| Formula | Symmetry | Case | Method | Remark | Result | experimental value |
|---|---|---|---|---|---|---|
| polar orthorhombic (Pca21) HfO2 with uncompensated vacancies on 3.12% of the O sites | - | (001) film at -2% biaxial strain, Hf32O62 cell | r2SCAN | not checked against measurements | lattice constant a 5.140 Å; lattice constant b 4.927 Å; lattice constant c 5.109 Å | - |
| Pd3B | Pnma | axes c < a < b | r2SCAN | - | lattice constant a 5.485 Å; lattice constant b 7.636 Å; lattice constant c 4.857 Å | a = 5.46, b = 7.56, c = 4.842 Å (diffraction, on the paper's own axes) |
| rock-salt MgO with 1 Be for Mg in 16 formula units | - | stress-free, space group R3m, pseudocubic axes a ≤ b ≤ c | LDA | not checked against measurements | lattice constant a 4.146 Å; lattice constant b 4.146 Å; lattice constant c 4.146 Å; volume per formula unit 17.82 Å³; largest deviation of a cell angle from 90° 0.2 degrees | - |
| perovskite cell of 8 SrTiO3 units with 4 of its strontium atoms replaced by barium | - | one quasi-random cell, (001) film at +1% biaxial strain, space group Ama2, pseudocubic axes a ≤ b | r2SCAN+rVV10 | not checked against measurements; for one orientation of the dopants | lattice constant a 3.990 Å; lattice constant b 3.990 Å; lattice constant c 3.912 Å; volume per formula unit 62.27 Å³; mean bond angle at the anions that join octahedra 173.0 degrees | - |